PBEsol run on Al2Ga2PSb3 (Pm, No. 6) finished: average volume per atom = 26.6 Å³/atom
RPBE run on wurtzite BeTe, (0001) biaxial strain, ε = -0.75% finished: average volume per atom = 23.0 Å³/atom
rev-vdW-DF2 run on GeBi2Sb2Te7 (P3m1, No. 156), (0001) biaxial strain, ε = +0.5% finished: average volume per atom = 32.6 Å³/atom
LDA run on In2CuNi (P2/m, No. 10) finished: average volume per atom = 16.9 Å³/atom
MACE-MPA-0 (machine-learned potential) run on Ta2CdZnO7 (Imma, No. 74) finished: average volume per atom = 12.9 Å³/atom
PET-OMat-S (machine-learned potential) run on GeSi2O6 (C2, No. 5), (001) biaxial strain, ε = +1.5% finished: average volume per atom = 14.0 Å³/atom
PBE+U run on CrCuSi2O6 (C222, No. 21) finished: average volume per atom = 14.6 Å³/atom
PET-OMat-S (machine-learned potential) run on Zn2SeTe (P-4m2, No. 115) finished: average volume per atom = 26.6 Å³/atom
PET-OMat-S (machine-learned potential) run on tetragonal CoLa2O4 (I4/mmm, No. 139), -1% [100] uniaxial strain finished: average volume per atom = 13.6 Å³/atom; vs measured: unstrained CoLa2O4 (Cmce): volume = 13.50 Å³/atom (diffraction)
PBE run on Ga2Co3Mn3 (R-3m, No. 166), (0001) biaxial strain, ε = +1.2% (remark: doubtful) finished: average volume per atom = 12.4 Å³/atom
PET-OMat-S (machine-learned potential) run on CuGaSTe (Aem2) finished: average volume per atom = 23.5 Å³/atom
PET-MAD-S 1.6 (machine-learned potential) run on Sn2CGe (P3m1, No. 156) finished: average volume per atom = 21.9 Å³/atom